{"compound": "rock-salt LiF", "method": "r2SCAN meta-GGA", "longitudinal wave velocity vl [km s⁻¹]": 7.76, "shear-wave speed [km s⁻¹]": 4.69, "characteristic Debye temperature Θ [K]": 771, "measured": "longitudinal speed of sound 7.323 km/s (isotropic speed), transverse speed of sound 4.301 km/s (rock salt, 295 K, adiabatic, Hill average from single-crystal constants, ultrasonic pulse), Debye temperature 730 K"}
{"compound": "Bi3(TeO6)(BO3)", "space_group": "P63", "method": "DFT (PBEsol)", "ΔEf [eV atom⁻¹]": -1.50}
{"compound": "NiTa2O6", "space_group": "P42/mnm", "method": "r2SCANh", "characteristic Debye temperature Θ [K]": 506}
{"compound": "Pd2ZrIn", "space_group": "Fm-3m", "method": "r2SCAN0", "lattice parameter a [angstrom]": 6.551, "measured": "a = 6.553 Å (polycrystal, powder X-ray diffraction)"}
{"compound": "orthorhombic ZnSb", "space_group": "Pbca", "method": "HSE06 hybrid DFT", "ΔEf [eV atom⁻¹]": -0.10, "measured": "formation enthalpy -4.552 kcal/mol (298 K)"}
{"compound": "Bi4Ge3O12", "space_group": "I-43d", "method": "r2SCAN+D4", "isotropic shear modulus [GPa]": 46.6, "polycrystalline elastic modulus E [GPa]": 111, "polycrystalline Poisson's ratio ν": 0.197, "C11 [GPa]": 127, "C12 [GPa]": 28.6, "C13 [GPa]": 28.6, "measured": "C11 115.8 GPa (single crystal, 298 K), C12 27 GPa (single crystal, 298 K)"}
{"compound": "SrBi2Nb2O9", "space_group": "Cmc21", "method": "DFT-LDA", "maximum phonon frequency at Γ with the non-analytical term correction [cm⁻¹]": 890}
{"compound": "Cd4P2I3", "space_group": "Pbca, #61", "system": "lattice parameters and atomic positions from r2SCAN+rVV10", "method": "HSE06 hybrid DFT", "calculated band gap [eV]": 2.39}
{"compound": "FeSi-type PtAl", "method": "MACE-MPA-0 (a learned potential that was trained on PBE), at its own relaxed structure and not DFT's", "V/N [Å³ per atom]": 14.7}
{"compound": "IrS2", "space_group": "Pnma, #62", "method": "HSE06 hybrid DFT", "ΔEf [eV atom⁻¹]": -0.56, "measured": "formation enthalpy -138 kJ/mol, or -0.4768 eV/atom"}
{"compound": "LiN3", "space_group": "C2/m, #12", "method": "vdW-DF3-opt2, Reuss's bound, as under hydrostatic pressure", "B0 [GPa]": 36, "measured": "bulk modulus 19.1 GPa (equation of state)"}
{"compound": "AlB2-type CrB2", "space_group": "P6/mmm", "method": "AM05", "longitudinal wave velocity vl [km s⁻¹]": 9.58, "shear-wave speed [km s⁻¹]": 5.58, "characteristic Debye temperature Θ [K]": 947, "measured": "Debye temperature 570 K (calorimetric, low temperature, acoustic modes only convention, low-temperature heat capacity)"}
{"compound": "rock-salt CaO", "method": "r2SCAN, at 300 K with vibrations", "V/N [Å³ per atom]": 14.0, "measured": "volume 13.95 Å³/atom (298 K, diffraction)"}
{"compound": "m-HfO2", "method": "r2SCAN+D4", "lattice parameter a [angstrom]": 5.102, "length of lattice vector b [angstrom]": 5.178, "lattice constant c [angstrom]": 5.279, "lattice parameter β [deg]": 99.40, "measured": "a = 5.117, b = 5.175, c = 5.291 Å (on the paper's own axes)"}
{"compound": "Ni3(BO3)2", "space_group": "Pnnm", "system": "on the r2SCAN+U structure", "method": "G0W0 from r2SCAN", "remark": "by VASP", "calculated band gap [eV]": 4.79}
{"compound": "BaZnF4", "space_group": "Cmc21, #36", "method": "LAK", "lattice parameter a [angstrom]": 4.239, "length of lattice vector b [angstrom]": 14.497, "lattice constant c [angstrom]": 5.872, "measured": "a = 4.194, b = 14.539, c = 5.84 Å (150 K, diffraction, on the paper's own axes)"}
{"compound": "chalcopyrite AgGaS2", "space_group": "I-42d, #122", "method": "r2SCAN meta-GGA", "lattice parameter a [angstrom]": 5.753, "lattice constant c [angstrom]": 10.394, "measured": "a = 5.755, c = 10.28 Å (chalcopyrite, 298 K)"}
{"compound": "full-Heusler Pd2HfGa", "method": "HSE06+D3", "ΔEf [eV atom⁻¹]": -0.91}
{"compound": "Tl2CeP2S7", "space_group": "P21/c", "method": "DFT (PBEsol)", "V/N [Å³ per atom]": 24.7, "measured": "volume 25.06 Å³/atom (175 K, diffraction)"}
{"compound": "mohite (Cu2SnS3)", "system": "based on the r2SCAN crystal structure", "method": "mBJ", "calculated band gap [eV]": 0.10}
{"compound": "Ni2TiSn", "space_group": "Fm-3m", "method": "AM05", "V/N [Å³ per atom]": 13.7, "measured": "volume 14.11 Å³/atom (diffraction)"}
{"compound": "PdPb2", "space_group": "I4/mcm", "method": "DFT-LDA", "longitudinal wave velocity vl [km s⁻¹]": 3.06, "shear-wave speed [km s⁻¹]": 1.35, "characteristic Debye temperature Θ [K]": 161, "measured": "Debye temperature 152 K (calorimetric, low-temperature specific heat)"}
{"compound": "PtSe2", "space_group": "P-3m1, #164", "method": "r2SCANh", "remark": "the highest polar mode's", "Γ-point TO mode frequency [cm⁻¹]": 237}
{"compound": "Zn3In2S6", "space_group": "P3m1, #156", "system": "lattice parameters and atomic positions from r2SCAN+rVV10", "method": "HSE06 hybrid DFT", "calculated band gap [eV]": 0.77, "measured": "optical gap 2.74 eV (extrapolated as for an indirect gap, at room temperature, by diffuse reflectance, on a powder)"}